Simulation summary

* triclinic FeGe(OH)<sub>6</sub> (P1): vdW-DF-cx spin magnetic moment of Fe 3.41 Bohr magnetons
* delafossite CuFeO<sub>2</sub>: GGA-PBE spin magnetic moment of Fe 3.59 Bohr magnetons [measured: ordered moment 4.4 μB (delafosite, for Fe)]
* thiospinel FeCr<sub>2</sub>S<sub>4</sub>: GGA-PBEsol spin magnetic moment of Fe 2.67 Bohr magnetons, spin magnetic moment of Cr 2.39 Bohr magnetons [measured: ordered moment 4.2 μB (powder, for Fe, neutron diffraction), ordered moment 2.9 μB (for Cr, 4.2 K, neutron powder diffraction)]
* L12 Fe<sub>3</sub>Pt: r2SCAN+rVV10 spin magnetic moment of Fe 3.10 Bohr magnetons, spin magnetic moment of Pt 0.39 Bohr magnetons [measured: ordered moment 2.7 μB (Cu3Au type, for Fe, 4.2 K, atomically ordered), ordered moment 0.5 μB (Cu3Au type, for Pt, 4.2 K, atomically ordered)]
* kagome FeGe: MS2 spin magnetic moment of Fe 1.31 Bohr magnetons [measured: ordered moment 1.6 μB (single crystal, for Fe, 4.2 K, single-crystal neutron diffraction)]
* schreibersite (Fe<sub>3</sub>P): revTPSS spin magnetic moment of Fe 2.22 Bohr magnetons [measured: ordered moment 1.83 μB (for Fe, neutron diffraction)]
* cubic Fe<sub>2</sub>MnGa intermetallic (Fm-3m): revTPSS spin magnetic moment of Fe 0.00 Bohr magnetons, spin magnetic moment of Mn 2.21 Bohr magnetons
* La4FeSb2Se10 (Pbcm): r2SCAN+D4 spin magnetic moment of Fe 3.24 Bohr magnetons
* theta-Fe4Al13 (C2/m): r2SCAN+D3 spin magnetic moment of Fe 1.24 Bohr magnetons
* cadmium ferrite (CdFe<sub>2</sub>O<sub>4</sub>): B3LYP spin magnetic moment of Fe 4.00 Bohr magnetons
* Fe2P (P-62m): revPBE spin magnetic moment of Fe 2.25 Bohr magnetons [measured: ordered moment 0.92 μB (single crystal, for Fe, 77 K, polarized neutron diffraction at liquid-nitrogen temperature)]
* o-Fe<sub>7</sub>C<sub>3</sub> (Pnma): RPBE spin magnetic moment of Fe 1.96 Bohr magnetons